intermetallic PdAl2 [Fm-3m, No. 225], (110)-plane biaxial strain: -1.5%
functional: DFT (PBEsol)
V/N: 16.8 Å³ per atom

C6H14O5 [C2], at 3 GPa
functional: PET-OMat-S+D3(BJ) (machine-learned potential)
V/N: 6.7 Å³ per atom
measured: C6H14O5 (C2) at ambient pressure: volume 7.92 Å³/atom (296 K, diffraction)

HfWN2 [P-6], -0.8% biaxial strain in the (10-10) plane
functional: DFT (PBEsol)
V/N: 11.2 Å³ per atom

CoTiN2 (cobalt titanium nitride) [P3m1, No. 156]
functional: DFT (PBEsol)
V/N: 9.5 Å³ per atom

NbGeO4 [Cmmm, No. 65], (001)-plane biaxial strain: +2%
functional: DFT (r2SCAN)
V/N: 10.8 Å³ per atom

HfIr2NiGe2 (hafnium iridium nickel germanide) [P-4m2, No. 115]
functional: MACE-MPA-0 (machine-learned potential)
V/N: 15.9 Å³ per atom

Hg3SeTe2 [C2]
functional: DFT (LDA)
V/N: 27.4 Å³ per atom

half-Heusler TiPtGe, (110)-plane biaxial strain: +2.4%
functional: MS2
V/N: 17.8 Å³ per atom

intermetallic Nb2PtCo3 [R-3m, No. 166]
functional: DFT (r2SCAN)
V/N: 13.4 Å³ per atom

Pb4CdTe5 [Immm]
functional: GFN1-xTB (tight binding)
V/N: 30.0 Å³ per atom

orthorhombic zinc silicon nitride
functional: vdW-DF-cx
V/N: 10.4 Å³ per atom

SrTiPb2O6 (strontium titanium lead oxide) [F-43m, No. 216]
functional: DFT (PBEsol)
V/N: 13.4 Å³ per atom